How well do first-principles methods describe C8H6O2N2S4 (P-1)?

### Volume
| source | value | notes |
|---|---|---|
| SevenNet-l3i5+D3(BJ) (machine-learned potential) | 12.43 Å³/atom | calculated |
| optB88-vdW | 11.8 Å³/atom | calculated |
| r2SCAN+rVV10 | 12.04 Å³/atom | calculated |
| rVV10 | 12.15 Å³/atom | calculated |
| BEEF-vdW | 13.96 Å³/atom | calculated |
| HSE06+D3(BJ) | 12.33 Å³/atom | calculated |
| HSE06+D3 | 12.75 Å³/atom | calculated |
| r2SCAN+D3(BJ) | 12.2 Å³/atom | calculated |
| r2SCAN+D3(BJ)-ATM | 12.34 Å³/atom | calculated |
| PET-OMAD-S+D3(BJ) (machine-learned potential) | 11.46 Å³/atom | calculated |
| r2SCAN+D4 | 12.3 Å³/atom | calculated |
| experiment | 12.81 Å³/atom | 298 K, diffraction |